* β-TiPt: PBE volume 16.1 Å³ per atom [experiment: volume = 16.26 Å³/atom (diffraction)]
* Ge6SSe3Te2 (No. 12): PBEsol volume 22.4 Å³ per atom